Calculated properties

At the DFT-PBE level, Y2PdNiBi2 (R3m) shows a computed E_LUMO − E_HOMO of 0.133 eV.

At the DFT-PBEsol level, a (100)-oriented surface of CoNiSi (#62) (9.8 Å thin film) shows a work function Φ of 4.45 eV.

According to HSE03, a (100)-oriented surface of tetragonal hafnia (8.9 Å thin film) has an ionisation energy of 5.81 eV.

At the DFT (LDA) level, substitutional antimony on the tellurium site in AgAlTe2 (silver aluminum telluride) (#166) (substituted fraction x = 1/14) shows an energy of substitution of 0.89 eV.

At the DFT-PBEsol level, Na3LiAgCl3Br2 (Imm2) shows a GH of 13.48 GPa, a polycrystalline Young's modulus (Hill) of 35.06 GPa, an ω_max(Γ) of the simulation cell of 243.8 1/cm, a formation energy referenced to the Immm phases of Na4AgCl3Br2 and Li4AgCl3Br2 of 8.731 meV per atom, a polycrystalline Poisson's ratio ν (Hill average) of 0.300 and a polycrystalline longitudinal sound velocity of 3.720 km/s.

At the r2SCAN+D3(BJ) level, a nanosheet of Hf2ZrNb2S10 (#8) (2-layer) shows a cleavage energy of 0.41 J/m^2.

At the DFT-PBEsol level, a (110)-oriented surface of B2 AuMg (#221) (18.4 Å thin film) shows a work function Φ of 4.18 eV.

When HfC (Fm-3m) is measured, the bulk modulus is 242 GPa (room-temperature experiment of Brown et al. 1966). At the DFT-r2SCAN level, rock-salt hafnium carbide (#225) shows a B0 of 246 GPa.

According to DFT-PBE, a nanosheet of AlB3N4 has an E_vac − E_CBM of 1.50 eV.

As measured, SnO2 (rutile, P42/mnm) has an ionisation energy of 8.5 eV. At the DFT-r2SCAN level, a (0001)-oriented surface of SnO2 (tin dioxide) (#154) (10.4 Å thin film) shows an ionisation energy of 7.64 eV.

At the PET-OMat-S (machine-learned potential) level, TaW2Si6 (Fmmm) shows a formation enthalpy of -0.35 eV/atom.

At the rSCAN level, a sheet of NbMoSe4 shows a work function Φ of 5.71 eV.

At the SevenNet-0 (machine-learned potential) level, Bi4Te2Se (#166) shows a lowest zone-center optical phonon frequency (negative if imaginary) of 13.86 1/cm.

According to r2SCAN+D3(BJ), a (100)-oriented surface of In2SbAs (#115) (20.4 Å thin film) has an E_vac − E_CBM of 4.44 eV.

According to DFT-r2SCAN, a neutral boron vacancy defect (site 2 of 2) in TiNbB2 (#38) (28-atom supercell, referenced to the pure elements) has a defect formation enthalpy ΔHf of 3.49 eV.

Experimentally, bulk Ga2O3 (corundum, R-3c) has a smallest direct gap of 5.32 eV. At the GLLB-SC level, a (0001)-oriented surface of alpha-gallium(III) oxide (6.8 Å thin film) shows a computed smallest direct gap of 5.446 eV.